Formula, Symmetry, System, Method, Result, measured
AuAlSnTe4, I-4, temperature: 300, r²SCAN+rVV10, lattice contribution to the c-axis thermal conductivity at 300 K from Boltzmann transport theory at the r2SCAN level 0.83 W m⁻¹ K⁻¹, -
BaZn2N2, I41/amd, temperature: 300, r²SCAN, lattice contribution to the c-axis thermal conductivity at 300 K from Boltzmann transport theory at the r2SCAN level 2.07 W m⁻¹ K⁻¹, -
InGa3N4, P-43m, temperature: 300, r²SCAN, lattice contribution to the c-axis thermal conductivity at 300 K from Boltzmann transport theory at the r2SCAN level 93.72 W m⁻¹ K⁻¹, "In0.25Ga0.75N (alloy, P63mc): thermal conductivity = 2.8 W/(m K) (film, 608 nm, 295 K, time-domain thermoreflectance)"
CuAu-ordered CuAlS2, -, temperature: 300, r²SCAN, lattice contribution to the c-axis thermal conductivity at 300 K from Boltzmann transport theory at the r2SCAN level 8.49 W m⁻¹ K⁻¹, -
NaTaW2Si6N12, P-62m, temperature: 300, r²SCAN, lattice contribution to the c-axis thermal conductivity at 300 K from Boltzmann transport theory at the r2SCAN level 1.59 W m⁻¹ K⁻¹, -
InAlSb2, I-42d, temperature: 300, r²SCAN+rVV10, lattice contribution to the c-axis thermal conductivity at 300 K from Boltzmann transport theory at the r2SCAN level 13.61 W m⁻¹ K⁻¹, -
Al4GeO8, P-4m2, temperature: 300, r²SCAN, lattice contribution to the c-axis thermal conductivity at 300 K from Boltzmann transport theory at the r2SCAN level 31.34 W m⁻¹ K⁻¹, -
GaSbO4, Cmmm, temperature: 300, r²SCAN, lattice contribution to the c-axis thermal conductivity at 300 K from Boltzmann transport theory at the r2SCAN level 44.78 W m⁻¹ K⁻¹, -
Tl2AlTi(AsO4)3, P213, temperature: 300, r²SCAN, lattice contribution to the c-axis thermal conductivity at 300 K from Boltzmann transport theory at the r2SCAN level 1.18 W m⁻¹ K⁻¹, -
PbPtSe3, Pnma, temperature: 300, r²SCAN+rVV10, lattice contribution to the c-axis thermal conductivity at 300 K from Boltzmann transport theory at the r2SCAN level 0.75 W m⁻¹ K⁻¹, -
GaSb, -, temperature: 300, r²SCAN, lattice contribution to the c-axis thermal conductivity at 300 K from Boltzmann transport theory at the r2SCAN level 37.71 W m⁻¹ K⁻¹; lattice thermal conductivity enhancement on isotopic purification at 300 K (r2SCAN) 2.3 %, thermal conductivity = 40 W/(m K) (300 K)
PtPo7O16, C2, temperature: 300, r²SCAN, lattice contribution to the c-axis thermal conductivity at 300 K from Boltzmann transport theory at the r2SCAN level 1.63 W m⁻¹ K⁻¹, -
MgBeSi2As4, I-4, temperature: 300, r²SCAN, lattice contribution to the c-axis thermal conductivity at 300 K from Boltzmann transport theory at the r2SCAN level 29.47 W m⁻¹ K⁻¹, -
Rb4Cd7In3Sb13, R3m, temperature: 300, r²SCAN+rVV10, lattice contribution to the c-axis thermal conductivity at 300 K from Boltzmann transport theory at the r2SCAN level 0.86 W m⁻¹ K⁻¹, -
TiGe3O8, Cmmm, temperature: 300, r²SCAN, lattice contribution to the c-axis thermal conductivity at 300 K from Boltzmann transport theory at the r2SCAN level 29.27 W m⁻¹ K⁻¹, -
PdPS, Pbcn, temperature: 300, r²SCAN+rVV10, lattice contribution to the c-axis thermal conductivity at 300 K from Boltzmann transport theory at the r2SCAN level 35.38 W m⁻¹ K⁻¹, -
Ca3Hg3Sb4, I-43d, temperature: 300, r²SCAN, lattice contribution to the c-axis thermal conductivity at 300 K from Boltzmann transport theory at the r2SCAN level 0.26 W m⁻¹ K⁻¹, -
YNbCo2Sb2, P-4m2, temperature: 300, r²SCAN, lattice contribution to the c-axis thermal conductivity at 300 K from Boltzmann transport theory at the r2SCAN level 10.35 W m⁻¹ K⁻¹, -
CuZn2GaSe4, I-4, temperature: 300, r²SCAN, lattice contribution to the c-axis thermal conductivity at 300 K from Boltzmann transport theory at the r2SCAN level 9.13 W m⁻¹ K⁻¹, -
HfTa3O6, R-3, temperature: 300, r²SCAN, lattice contribution to the c-axis thermal conductivity at 300 K from Boltzmann transport theory at the r2SCAN level 14.15 W m⁻¹ K⁻¹; phonon thermal conductivity divided by linear expansion coefficient at 300 K from r2SCAN 3.80 MW/m, -
ZnMoN2, P63mc, "temperature: 300, grain: 20", r²SCAN, lattice contribution to the c-axis thermal conductivity at 300 K from Boltzmann transport theory at the r2SCAN level 12.09 W m⁻¹ K⁻¹, -
BiScO4, Cmmm, temperature: 300, r²SCAN, lattice contribution to the c-axis thermal conductivity at 300 K from Boltzmann transport theory at the r2SCAN level 33.38 W m⁻¹ K⁻¹, -
Be2SiS4, P21, temperature: 300, r²SCAN+rVV10, lattice contribution to the c-axis thermal conductivity at 300 K from Boltzmann transport theory at the r2SCAN level 9.47 W m⁻¹ K⁻¹, -
Ra7Th(BO3)6, R-3, temperature: 300, r²SCAN, lattice contribution to the c-axis thermal conductivity at 300 K from Boltzmann transport theory at the r2SCAN level 0.77 W m⁻¹ K⁻¹, -